AlSiGeNbO8 (I-4m2) by DFT-LDA => direction-averaged hole mass mh (harmonic mean) 2.265 mₑ, GH 73.39 GPa, E_VRH 199.7 GPa, elastic constant C11 361.3 GPa, elastic constant C12 149.6 GPa
FK (Fm-3m), at 10 GPa by r²SCAN => atomic volume 16 Å^3/atom [experimental value: FK (Fm-3m) at ambient pressure: volume 19.11 Å³/atom (diffraction)]